Simulation summary

Task: estimate the LDA result for ordered Cd₀.₅Zn₀.₅Se [No. 115].
Answer: average volume per atom 24 A^3/atom

Task: estimate the PET-OMAD-S (machine-learned potential) result for RuIr₃Ni₂Si₃ [No. 156] (-2% uniaxial deformation along [0001]).
Answer: average volume per atom 14 A^3/atom

Task: estimate the PBEsol result for TiAu₂ [No. 139].
Answer: average volume per atom 16 A^3/atom
Measurements on it find a volume of 16.74 Å³/atom (diffraction).

Q: What does SevenNet-0 (machine-learned potential) give for FeCo₂ [No. 12]?
A: The average volume per atom is 11 A^3/atom.

Task: estimate the PBE result for Ca₂ZrTiO₄S₂ [No. 107].
Answer: average volume per atom 17 A^3/atom

Task: estimate the PBEsol result for ordered Sn₀.₂₅Ge₀.₇₅ [No. 160].
Answer: average volume per atom 26 A^3/atom

Q: What does LDA give for ordered Ga₀.₅Al₀.₅N [No. 156]?
A: The average volume per atom is 11 A^3/atom.

Task: estimate the PET-OMat-S (machine-learned potential) result for α-NaAlO₂ [No. 166] (-0.5% uniaxial deformation along [11̄00]).
Answer: average volume per atom 10 A^3/atom

Q: What does PBE+D3(BJ) give for In₄SSeTe₄ [No. 12] (at a pressure of 4 GPa)?
A: The average volume per atom is 26 A^3/atom.

Q: What does SCAN give for Nb₃CN₂ [No. 59] (-3% equibiaxial strain in (001))?
A: The average volume per atom is 11 A^3/atom.

Task: estimate the PET-OMAD-S (machine-learned potential) result for Li₂PdIn [No. 216].
Answer: average volume per atom 16 A^3/atom

Q: What does MACE-MPA-0 (machine-learned potential) give for BaSrNiSbO₆ [No. 216]?
A: The average volume per atom is 13 A^3/atom.

Q: What does PBE give for FeB4 [Pnnm] (at 10 GPa)?
A: The average volume per atom is 7 A^3/atom.
As measured, FeB4 (Pnnm) at ambient pressure has a volume of 7.28 Å³/atom (diffraction).

Q: What does r2SCAN give for PbCrO₃ [No. 221] (remark: not the ground state)?
A: The average volume per atom is 11 A^3/atom.

Task: estimate the PET-OMat-S (machine-learned potential) result for HfMoSi₂C₄ [No. 156] (-1% equibiaxial strain in (0001)).
Answer: average volume per atom 12 A^3/atom

Q: What does MACE-MPA-0 (machine-learned potential) give for InGa₅N₄As₂ [No. 8] (-3% uniaxial deformation along [010])?
A: The average volume per atom is 16 A^3/atom.